DFT results

- 2H-CuGaO2 [P6_3/mmc]: r2SCAN compression modulus 175 GPa [measured: CuGaO2 (delafossite, R-3m): bulk modulus = 202 GPa (powder)]
- monoclinic RuCoNiGe6 [C2/c]: MACE-MPA-0 (machine-learned potential) compression modulus 124 GPa
- BaSrCuO3 [Imm2]: SevenNet-l3i5 (machine-learned potential) compression modulus 88 GPa
- monoclinic Cd4SSe2Te [Cm]: PET-OMAD-S (machine-learned potential) compression modulus 50 GPa